RhCuK2Cl6 (No. 225), non-spin-polarized by HSEsol → calculated minimum direct band gap 2.03 eV, density 3.44 g/cm3
AlTeBr (No. 14) by r2SCAN+rVV10 → density 4.02 g/cm3, E_compound − E_competing phases 10 meV atom⁻¹, cohesive energy Ec 3.44 eV per atom
PdMnCs2F6 (No. 225) by r2SCAN+rVV10 → enthalpy of formation -2.6 eV per atom
V3O5 (No. 2) by r2SCAN+U → mean atomic volume 10 Å³ per atom; vs experiment: V3O5 (C2/c): volume 10.17 Å³/atom (diffraction)
FeCuCl4 (No. 112) by r2SCAN+rVV10 → density 3.10 g/cm3, E_compound − E_competing phases -43 meV atom⁻¹, cohesive energy Ec 3.40 eV per atom
BiRbS2 (No. 166) by HSE06+D3 → magnetization M 0.0 Bohr magnetons per atom
IrRe2 (No. 62) by r2SCAN meta-GGA → density 21.67 g/cm3, E_compound − E_competing phases 28 meV atom⁻¹, cohesive energy Ec 7.64 eV per atom, Fermi-level density of states 0.56 per eV per atom
Ta2GeN (No. 194) by r2SCAN meta-GGA → mean atomic volume 14 Å³ per atom
Cr2FeCsO8 (No. 147) by r2SCAN+U → mean atomic volume 17 Å³ per atom
Ga4Pt2Ir2Y3 (No. 71) by DFT (PBE) → enthalpy of formation -0.9 eV per atom
InGaS2 (P-6m2) by rev-vdW-DF2 → magnetization M 0.0 Bohr magnetons per atom
SnHgCs2 (No. 194) by r2SCAN meta-GGA → density 5.35 g/cm3, E_compound − E_competing phases 104 meV atom⁻¹, cohesive energy Ec 1.52 eV per atom, Fermi-level density of states 0.06 per eV per atom
VFe2O4 (No. 51) by r2SCAN meta-GGA (remark: the magnetic order is undecided) → magnetization M 0.0 Bohr magnetons per atom; vs experiment: VFe2O4 (spinel, Fd-3m): saturation moment per atom 0.103 μB (4.2 K)
VLi2IO7 (No. 2) by r2SCAN+U → mean atomic volume 11 Å³ per atom
HfRb2As2 (No. 72) by DFT (PBE) → magnetization M 0.0 Bohr magnetons per atom
Re5V3B4 (No. 38) by r2SCAN meta-GGA → enthalpy of formation -0.5 eV per atom
Zr3Cd (P63/mmc) by r2SCAN meta-GGA → rigidity modulus 41 GPa, Young's modulus 107 GPa
NaFeF4 (Cmcm) by r2SCAN+U → enthalpy of formation -2.7 eV per atom
InTeI (No. 14) by rev-vdW-DF2 → magnetization M 0.0 Bohr magnetons per atom
InKBr3 (No. 147) by r2SCAN+rVV10 → mean atomic volume 33 Å³ per atom
CoBrCl (No. 24) by r2SCAN+U+rVV10 → maximum altermagnetic spin splitting 0.34 eV, average altermagnetic spin splitting 0.067 eV, altermagnetic (AM) stabilisation energy ΔE = min(E_non-AM) − min(EAM) 5.5 meV per magnetic atom
CaBeAsH (P3m1) by r2SCAN+rVV10 → enthalpy of formation -0.9 eV per atom
RbNiCl3 (P63/mmc) by r2SCAN+rVV10 → magnetization M 0.0 Bohr magnetons per atom
FeSi2S5 (No. 20) by r2SCAN meta-GGA → mean atomic volume 21 Å³ per atom
Cu3CsO2 (No. 194) by HSE06 hybrid DFT → calculated E_gap 2.5 eV
cubic CdO2 (No. 205) by HSE06 hybrid DFT → calculated E_gap 3.2 eV
Mn2SbTe (No. 187) by r2SCAN meta-GGA → enthalpy of formation -0.3 eV per atom
Pb7Te6I2 (No. 2) by DFT (PBEsol) → mean atomic volume 36 Å³ per atom
ScLiK2F6 (No. 123) by r2SCAN0 → magnetization M 0.0 Bohr magnetons per atom
Cu4Fr5O9 (No. 71) by r2SCAN meta-GGA → magnetization M 0.0 Bohr magnetons per atom
BaU2Te6 (Amm2) by DFT (PBE) → enthalpy of formation -0.8 eV per atom
Eu2SiS4 (No. 4) by r2SCAN meta-GGA → enthalpy of formation -1.8 eV per atom